How well do first-principles methods describe Cu2C2N3H2Cl2 (Imma)?

Volume. Calculations give 13.16 Å³/atom with DFT (r2SCAN). In the lab it is 13.24 Å³/atom (293 K, diffraction).